According to r2SCAN+D3(BJ), Mg2AsSbO6 (space group R-3) has a volume of 12 Å³ per atom.
According to PBEsol, TiMo₃Si₂ (space group Fmm2) has a volume of 14 Å³ per atom.
At the HSE06 level, Ti₂TaAl₃ (space group Cmmm) shows a volume of 16 Å³ per atom.
At the r2SCAN+D3(BJ) level, copper aluminum ditelluride (space group Pm) (at 0.5 GPa) shows a volume of 26 Å³ per atom.
At the r2SCAN+D3(BJ)-ATM level, CaAg₂ (space group Imma) shows a volume of 23 Å³ per atom. As measured, it has a volume of 23.05 Å³/atom (diffraction).
According to HSE06, Cd₂Sn₂AsSb₃ (space group C2) has a volume of 33 Å³ per atom.
At the HSE06+D3(BJ) level, In₃Ga₅Se₅S₃ (space group P3m1) (at 2 GPa) shows a volume of 23 Å³ per atom.
According to PET-MAD-S 1.6+D3(BJ) (machine-learned potential), CuAu-ordered copper indium sulfide (space group P4̄m2) (+1% biaxial strain in the (001) plane) has a volume of 21 Å³ per atom. In experiments on unstrained CuInS2 (I-42d), the volume is 21.22 Å³/atom (diffraction).
According to MACE-MPA-0+D3(BJ) (machine-learned potential), SrCaI₃Br (space group C2/m) has a volume of 41 Å³ per atom.
According to r2SCAN+SOC, chalcopyrite copper aluminum diselenide (space group I4̄2d) has a volume of 22 Å³ per atom. Experimentally, it has a volume of 21.54 Å³/atom (diffraction).
According to r2SCAN+rVV10+SOC, Cu₃Cd (space group Pm3̄m) has a volume of 13 Å³ per atom.
At the HSE06 level, ScNaO₂ (space group R3̄m) shows a volume of 14 Å³ per atom.
At the r2SCAN+D3(BJ) level, krypton (space group Pm3̄n) (at 3 GPa) shows a volume of 35 Å³ per atom.
According to PET-MAD-S 1.6 (machine-learned potential), ordered Cd₀.₅Hg₀.₅S (space group I4̄2d) has a volume of 26 Å³ per atom.
At the EAM (force field) level, Zr₂Co₂Ag (space group Immm) (+1.5% biaxial strain in the (001) plane) (remark: doubtful: it relaxed to a cell whose proportions differ from the given one's by over 8%) shows a volume of 17 Å³ per atom.
At the BLYP level, NaHf₂N₃ (space group P3̄m1) (+0.5% biaxial strain in the (0001) plane) shows a volume of 13 Å³ per atom.